Simulation summary

compound; space group; system; lab value; method; theoretical band gap [eV]
Al3AsSb2; Imm2; -; -; PBE0@PBE; 2.22
AlIn2P2Sb; P-3m1; -; -; PBEsol; 0.00
MoWSi4(010) surface; Pmmn; 15.7 Å thick; -; LDA; 0.00
HgPbSeTe; P63mc; -; -; HSEsol; 0.86
Al3GaP3As(11-20) surface; R3m; 7.8 Å thick; -; HSE06; 1.97
AlGaIn2O6; R3; -; -; HSE06; 3.55
IrSrO3; Cmcm; -; IrSrO3 (Pnma): band gap 0 eV (a metal, no gap); PBE; 0.00
ZnS; P42/mnm; -; ZnS (β, zincblende, F-43m): band gap 3.84 eV; r²SCAN; 2.86
K2Cs3Cl5(110) surface; P4/mmm; 11.5 Å thick; -; PBE; 4.21
Au2La; -; slab cut parallel to the (110) plane, roughly 8 angstroms thick; -; PBEsol; 0.00
ZrPbBr6; P312; 2D sheet, N = 3 layers; -; HSE06@PBE; 3.92
Pt4Ru; -; slab cut parallel to the (001) plane, approximately 14 Å thick, {110} in cubic notation, with nickel replacing the outermost platinum; -; PBE; 0.00
2H-WTe2; -; 2D sheet, 1 ML; WTe2 (1T', 6-layer polytype): band gap 0.06 eV (quantum spin Hall monolayer on bilayer graphene/6H-SiC, ARPES); HSE06@PBE; 1.51
BiSbS3; Cm; 2D sheet, 1 ML; -; HSE06@PBE; 1.88
Pb5SeTe4; I4/mmm; -; -; PBE; 0.45
Hg5SSe4; R3m; -; -; PBEsol; 0.00